r2SCAN+D3(BJ)-ATM gives BaCaPt2O6 (barium calcium platinum oxide) (Amm2) a volume per atom of 12.5 Å3/atom. PBEsol gives LiPN2 (I-42d) a minimum optical phonon frequency ω_min at the Γ point (imaginary modes negative) of 315.7 cm^-1, an orientation-averaged phonon thermal conductivity at 300 K of 39.81 W m-1 K-1, a κ_L perpendicular to c at 300 K of 38.57 W m-1 K-1 and a Tr(κ_L)/3 at 300 K with zero isotopic mass variance of 41.51 W m-1 K-1. r2SCAN+D3(BJ)-ATM gives AgYSSe (Cmm2) (+2.25% uniaxial deformation along [010], cell otherwise fixed) a minimum optical phonon frequency ω_min at the Γ point (imaginary modes negative) of 32.04 cm^-1. r²SCAN gives ScAgHfS4 (scandium silver hafnium sulfide) (Imma) (remark: without LO-TO splitting) a highest Γ-point phonon frequency of 367 cm^-1. PBEsol gives wurtzite ZnO (P63mc) an orientation-averaged phonon thermal conductivity at 300 K of 47.97 W m-1 K-1, a κ_L perpendicular to c at 300 K of 46.34 W m-1 K-1, a c-axis component of the lattice thermal conductivity tensor at 300 K of 51.23 W m-1 K-1 and a Tr(κ_L)/3 at 300 K with zero isotopic mass variance of 53.07 W m-1 K-1. In experiments on ZnO (P63mc), the thermal conductivity is 0.6 W/(cm K), the thermal conductivity is 60 W/(m K) (wurtzite, in the basal plane) and the thermal conductivity is 55 W/(m K) (along c, 295 K, time-domain thermoreflectance). evGW@r2SCAN gives SnGeO3 (R-3) a calculated smallest direct gap of 4.870 eV. vdW-DF3-opt2 predicts that BaLaAu4 (Cmmm) has a volume per atom of 26.0 Å3/atom. PET-MAD-S 1.6 (machine-learned potential) predicts that SrGeBr6 (Fm-3m) has a volume per atom of 41.4 Å3/atom.